Computed values

AlGe₅ (space group Cmcm) / r2SCAN / average volume per atom 22.1 Å³/atom
La₃Si₃Sb (space group C2/m) / r2SCAN / total magnetic moment per atom 0.00 μB per atom
Cu3Au-type VPt₃ / r2SCAN / modulus of elasticity in shear 116 GPa / tensile modulus 302 GPa
Mn₂Co₂Al₃(107) (space group I4/mmm) / r2SCAN / specific surface energy 1.90 J/m^2
BaSr₅As₃ (space group Cmmm) / r2SCAN / total magnetic moment per atom 0.00 μB per atom
BaFe₂TeO₆ (space group Cmc2₁) / r2SCAN / formation enthalpy -1.84 eV per atom
SrCuAsF₇ (space group Pc) / r2SCAN / formation enthalpy -2.72 eV per atom
NiMo2O7 (space group Pa-3) / r2SCAN+U+rVV10 / maximum magnetic moment on an individual atom 1.70 μB / magnetization 0.00 T / energy by which FM order is favored over the best competing order -6 meV per magnetic atom
W3Be4B4 (space group Immm) / r2SCAN / modulus of elasticity in shear 197 GPa / tensile modulus 475 GPa
Cs₄WS₅ (space group P2₁) / r2SCAN / D_calc 3.50 g/cm^3 / energy above the convex hull of competing phases 40 meV/atom / E_coh per atom 3.73 eV per atom
Ag4WO5 (space group C2/m) / HSE06 / calculated minimum vertical gap between the valence and conduction bands 2.54 eV / calculated SOC-corrected band gap 2.50 eV / D_calc 7.31 g/cm^3 / energy above the convex hull of competing phases 63 meV/atom
Rh2PdPtIn2Sb2 (space group Pm) / r2SCAN+rVV10 / bulk modulus K 133 GPa
Cu3ScO3 (space group I4132) / r2SCAN / average volume per atom 14.6 Å³/atom
rock-salt ZrS (space group Fm-3m) / r2SCAN+rVV10 / average volume per atom 17.7 Å³/atom; vs lab value: ZrS (P4/nmm): volume = 19.88 Å³/atom (diffraction)
Pd₃S (space group Cmcm) / r2SCAN+DMFT at 600 K with a fixed double counting, paramagnetic / DMFT gap in the paramagnetic phase 0.0 eV / m*/m_band (DMFT) 1.10 / DMFT electronic specific heat coefficient per formula unit 1.7 mJ/(mol K²) / largest DMFT instantaneous local moment m_inst along the spin quantisation axis 0.73 μB / maximum single-axis long-lived local moment of the paramagnetic phase from DMFT 0.00 μB
NaTi₂Ge₂NOF₁₈ (space group P2₁), start: r²SCAN / G0W0@r2SCAN / minimum direct G0W0 band gap (r2SCAN starting point) 8.11 eV / G₀W₀/r²SCAN gap difference E_g(direct) − E_g(fundamental) 0.01 eV
NdHfAl2 (space group R3m) / r2SCAN (remark: 4f moments left out) / maximum magnetic moment on an individual atom 0.25 μB / magnetization 0.00 T / abs((N_↑ − N_↓)/(N_↑ + N_↓)) at E_F 0.00 %
C10N2SeF6 (space group P21) / HSE06 / calculated minimum vertical gap between the valence and conduction bands 2.87 eV
W₂MoN₆ (space group Cmcm) / r2SCAN / total magnetic moment per atom 0.00 μB per atom
VAsO₅(100) (space group P1) / r2SCAN (remark: perhaps lowered by a distortion) / specific surface energy 0.30 J/m^2
HfTi₄N (space group C2/c) / r2SCAN / bulk modulus K 141 GPa
Cs₈O(N₃)₃(SeO₄)F(1-11) (space group P1) / r2SCAN+rVV10 (remark: perhaps lowered by a distortion) / specific surface energy 0.31 J/m^2
KNiSb (space group Cmcm) / r2SCAN / calculated band-gap energy 0.00 eV
SrMnWO₆ (space group P-1) / r2SCAN+U / D_calc 5.61 g/cm^3 / energy above the convex hull of competing phases 65 meV/atom